Simulation summary

With PBEsol, we obtain for SrLaRu2Ge2 (P4mm) a room-temperature resistivity of 68.9 μΩ cm.
Calculations on Mo (-3% axial strain in the [001] direction) with r2SCAN yield a room-temperature resistivity of 5.3 μΩ cm. When unstrained Mo (Im-3m) is measured, the resistivity is 5.3 μΩ cm (295 K).
Calculations on titanium aluminum carbide (Ti$_2$AlC) (R$\bar{3}$m) with r2SCAN yield a room-temperature resistivity of 14.5 μΩ cm. Experimentally, Ti2AlC (P63/mmc) has a resistivity of 36 μΩ cm (295 K).
With PBEsol, we obtain for Rh2PdSi2 (P4/mbm) a room-temperature resistivity of 17.6 μΩ cm.
With r2SCAN, we obtain for TaRuPtCu (Pmmm) a room-temperature resistivity of 10.3 μΩ cm.
With PBEsol, we obtain for intermetallic LaScZn$_2$ (Fm$\bar{3}$m) a room-temperature resistivity of 104.2 μΩ cm.
Calculations on intermetallic ScTa$_2$Zn$_6$ (P6/mmm) with r2SCAN (remark: doubtful) yield a room-temperature resistivity of 60.0 μΩ cm.
With PBEsol, we obtain for zirconium palladium antimonide (Zr$_6$PdSb) (Pm$\bar{3}$) (lattice parameters set to Ti$_6$PdSb values) a room-temperature resistivity of 29.6 μΩ cm.
Calculations on intermetallic RuPdZn$_2$ (Fm$\bar{3}$m) with r2SCAN yield a room-temperature resistivity of 5.9 μΩ cm.
With r2SCAN, we obtain for yttrium antimonide (Y$_2$Sb) (P4/nmm) a room-temperature resistivity of 50.3 μΩ cm.
Calculations on titanium zirconium silicide (TiZr$_2$Si$_2$) (P4/mbm) with PBEsol yield a room-temperature resistivity of 44.2 μΩ cm.
Calculations on intermetallic TiAuZn$_2$ (F$\bar{4}$3m) with r2SCAN yield a room-temperature resistivity of 39.4 μΩ cm.
With PBEsol, we obtain for intermetallic WIr$_4$Al$_3$ (P4/mmm) (lattice parameters set to WCu$_4$Al$_3$ values) a room-temperature resistivity of 5.8 μΩ cm.
With PBEsol, we obtain for Zr2Cd (I4/mmm) a room-temperature resistivity of 27.7 μΩ cm.
Calculations on Ti6C (Cmmm) (on the lattice of Ti6O) with PBEsol yield a room-temperature resistivity of 67.8 μΩ cm.
With PBEsol, we obtain for molybdenum tantalum aluminum carbide (MoTaAlC) (P6$_3$mc) a room-temperature resistivity of 18.1 μΩ cm.